DFT results

At the HISS level, PbSrCu$_2$Lu$_2$S$_6$ (space group Amm2, no. 38) (+1.5% uniaxial deformation along [100]) (remark: doubtful) shows a conduction-band effective mass of 0.59 m_0.

According to SevenNet-l3i5 (machine-learned potential), Li2YScTe4 (space group P-1) has a bulk modulus K of 42 GPa.

According to HSE06, Sn$_2$Pd$_3$Co$_5$Sr$_4$Ge$_6$ (space group Fmm2, no. 42) has a calculated bandgap of 0.00 eV.

According to HSE06, BaZrO3 (space group I4/mcm) (remark: doubtful: two programs disagree under PBEsol) has a Voigt–Reuss–Hill shear modulus of 97.50 GPa, a VRH Young's modulus of 243.1 GPa, an elastic stiffness constant C$_{44}$ of 86.67 GPa, a Poisson's ratio (Hill) of 0.247, an isotropic aggregate V$_P$ of 6.821 km s⁻¹ and a transverse sound velocity v$_t$ of the polycrystalline aggregate of 3.954 km s⁻¹. As measured, BaZrO3 (Pm-3m) has a shear modulus of 97.2 GPa (polycrystal, 96% dense, 298 K), a Young's modulus of 240.5 GPa (polycrystal, 96% dense, 298 K) and a Poisson's ratio of 0.31.

According to r²SCAN, SrBaNa$_2$B$_2$O$_6$ (space group Cm, no. 8) (+1% (100) biaxial strain) has a volume of 13.0 Å^3/atom.

According to PET-OMAD-S (machine-learned potential), Cu3AgZn2Si2Te8 (space group C2) (+1% biaxial strain in the (010) plane) has a volume of 27.1 Å^3/atom.

According to r²SCAN, Li$_2$MgSiS$_4$ (space group I-42m, no. 121) (remark: without LO-TO splitting) has a highest optical phonon frequency at Γ of 528 cm-1.

At the HSE06 level, VPtS3Se (space group Pm) (on the lattice of SnPtS3Se) shows a net magnetization of 0.20 μ_B/atom.

At the PBEsol+DMFT level, Zn$_2$MnCaBaAs$_2$O$_2$ (space group I4mm, no. 107) shows a largest paramagnetic-state d-shell local moment at long times of 4.632 μ_B and a maximum equal-time d-shell moment of 4.668 μ_B.

At the PBEsol level, CrCoRbF$_6$ (space group P312, no. 149) shows a heat of formation of -2.37 eV atom⁻¹.

At the r²SCAN level, Mo$_8$Cu (space group I4/mmm, no. 139) (+0.5% uniaxial deformation along [110]) shows a volume of 15.3 Å^3/atom.

According to PBEsol, sodium hexafluorotantalate (space group P4$_2$/mcm, no. 132) has a heat of formation of -3.21 eV atom⁻¹.

At the AM05 level, La$_2$SrS$_2$F$_4$ (space group I4/mmm, no. 139) shows a calculated bandgap of 1.70 eV.

According to r²SCAN, K2AcBiS4 (space group P2/m) (remark: doubtful) has a directional harmonic mean hole mass ⟨1/m$_h$*⟩⁻¹ of 1.217 m_0.

According to MN12-SX, CdGeAs2 (space group P-4m2) has a calculated bandgap of 0.00 eV. Experiment gives CdGeAs2 (I-42d) a band gap of 0.57 eV.

At the PBEsol level, Ba$_2$NaO$_6$Br (space group Fm-3m, no. 225) (fixed NaBa$_2$O$_6$I cell) shows a calculated bandgap of 0.68 eV.

At the PBEsol+DMFT level, TlFeO3 (space group R-3, No. 148) ([1-100], [11-20] shear strain component = +1.5%) shows a largest paramagnetic-state d-shell local moment at long times of 2.825 μ_B and a maximum equal-time d-shell moment of 3.095 μ_B.

According to MACE-MPA-0 (machine-learned potential), Ca$_7$Sb$_3$O$_2$ (space group I4/mmm, no. 139) has a Voigt–Reuss–Hill shear modulus of 28.62 GPa, a VRH Young's modulus of 69.01 GPa, an elastic stiffness constant C$_{11}$ of 80.89 GPa, an elastic stiffness constant C$_{12}$ of 24.26 GPa, an elastic stiffness constant C$_{13}$ of 21.22 GPa and an elastic stiffness constant C$_{33}$ of 60.46 GPa.

At the HSE06 level, AlY$_3$La$_4$O$_{12}$ (space group P-1, no. 2) ((100)-plane biaxial strain: +2.4%, cell clamped out of plane) shows a calculated E$_g$ (direct) of 5.880 eV.

At the PBEsol level, Ca$_4$N$_2$ClI (space group R-3m, no. 166) shows a volume of 20.3 Å^3/atom.

At the r²SCAN+D3(BJ) level, Pt$_4$SnS$_{10}$ (space group C2/m, no. 12) (at p = 3 GPa) shows a calculated bandgap of 0.53 eV.

According to r²SCAN, PuNTe (space group P4/nmm, no. 129) ((001)-plane biaxial strain: +3%, cell clamped out of plane) has a density of states within about 0.2 eV of the Fermi energy of 0.591 states/eV per atom, a DOS spin polarization near E$_F$ of 33.88 % and a largest local magnetic moment (spin contribution) of 4.102 μ_B.

At the r²SCAN level, Al$_4$Ir$_2$Fe (space group P4$_2$/mmc, no. 131) shows a heat of formation of -0.66 eV atom⁻¹.

According to vdW-DF3-opt1, Pb$_4$CdS$_5$ (space group I4/mmm, no. 139) has a conduction-band effective mass of 0.25 m_0.

According to r²SCAN, TaSi$_7$C$_3$Ge$_5$ (space group R3m, no. 160) has a heat of formation of 0.31 eV atom⁻¹.

At the LDA level, Al$_3$NiPdPtZr$_3$ (space group P-62c, no. 190) shows a density of states within about 0.4 eV of the Fermi energy of 0.504 states/eV per atom.

According to HSE06, AsSb$_2$Te$_4$ (space group R-3m, no. 166) has a density of states within about 0.2 eV of the Fermi energy of 0.445 states/eV per atom.

At the LDA level, Zn$_2$CuBa (space group Cmcm, no. 63) shows a calculated bandgap of 0.00 eV.

At the HSE06 level, NiPtBa$_4$ (space group C2/m, no. 12) shows a calculated bandgap of 0.00 eV.

According to LDA, InAu$_5$ (space group P-62m, no. 189) has a density of states within about 0.2 eV of the Fermi energy of 0.295 states/eV per atom.

According to HSE06+D3(BJ), 2H-tantalum(IV) selenide (+1.2% uniaxial deformation along [1-100]) has a density of states within about 0.2 eV of the Fermi energy of 0.644 states/eV per atom, an energy relative to the unstrained structure of 1.434 meV per atom and an axial stress under uniaxial loading (tensile positive) of 1.912 GPa.

According to r²SCAN+D3(BJ), a sheet of TiSn3Se8 (+0.75% uniaxial strain in its plane, at right angles to a shortest lattice vector) has a calculated bandgap of 0.16 eV.